Simulation summary

- cubic WC: WC mean atomic volume 10 Å³/atom [lab value: WC (P-6m2): volume = 10.32 Å³/atom (diffraction)]